Simulation summary

According to DFT-r2SCAN, Y2SbSe (R-3m) has a bulk modulus of 71 GPa. According to r²SCAN+rVV10, rhombohedral Ba3H5I (R3m) has a bulk modulus of 28 GPa. According to r²SCAN+rVV10, Cu15Mg8Ge8NbTe32 (I-4) has a bulk modulus of 51 GPa. According to DFT-r2SCAN, rhombohedral UY6O12 (R-3) has a bulk modulus of 147 GPa. At the DFT-PBEsol level, CaAg8Zn4 (I4/mmm) shows a bulk modulus of 99 GPa. At the r²SCAN+rVV10 level, orthorhombic ordered Mg0.5Zn0.5Te (Pmn2_1) shows a bulk modulus of 45 GPa. At the r²SCAN+rVV10 level, monoclinic Cd5Ag5Li2 (C2/m) shows a bulk modulus of 77 GPa. At the r²SCAN+rVV10 level, orthorhombic CuRhCa (Imma) shows a bulk modulus of 110 GPa. At the DFT-r2SCAN level, tetragonal Au2BaF8 (I-4) shows a bulk modulus of 23 GPa. According to r²SCAN+rVV10, LiHoS2 (R-3m) has a bulk modulus of 55 GPa. According to DFT-r2SCAN, hexagonal SnTa16C8As7 (P-6m2) has a bulk modulus of 226 GPa. At the DFT-r2SCAN level, Y4AlSe2 (R-3m) shows a bulk modulus of 64 GPa. According to r²SCAN+U, CaCu3V4O12 (R-3) has a bulk modulus of 226 GPa. According to DFT-r2SCAN, monoclinic Ga2Zr4S (C2/m) has a bulk modulus of 123 GPa. At the r²SCAN+rVV10 level, Pt2Mo-type Ni2V (Immm) shows a bulk modulus of 242 GPa. At the DFT-r2SCAN level, orthorhombic Sn3RuMn2 (Cmmm) shows a bulk modulus of 94 GPa. According to r²SCAN+rVV10, monoclinic Gd2CaTe4 (P2/m) has a bulk modulus of 36 GPa. According to DFT-r2SCAN, hexagonal Fe6ZrGe6 (P6/mmm) has a bulk modulus of 144 GPa. At the DFT-r2SCAN level, monoclinic ZrK2Te3 (P2_1/m) shows a bulk modulus of 26 GPa. According to DFT-r2SCAN, CrTaO4 (I41md) has a bulk modulus of 234 GPa. In experiments on CrTaO4 (alloy, P42/mnm), the bulk modulus is 181 GPa. According to DFT-r2SCAN, hexagonal Ta3CrS6 (P6_322) has a bulk modulus of 92 GPa. At the DFT-r2SCAN level, rhombohedral Co3Ca2O8 (R-3m) shows a bulk modulus of 148 GPa. At the DFT-r2SCAN level, monoclinic MoGdSr2O6 (P2_1/c) shows a bulk modulus of 143 GPa. According to r²SCAN+rVV10, orthorhombic C4H2O3 (P2_12_12_1) has a bulk modulus of 12 GPa.